First-principles data

Experiment gives OsTe2 (Pa-3) a volume of 21.81 Å³/atom (diffraction). Calculations on OsTe2 (Pa-3) with PBEsol, at 300 K with vibrations yield a mean atomic volume at T = 300 K from the PBEsol functional with lattice vibrations of 21.90 A^3/atom.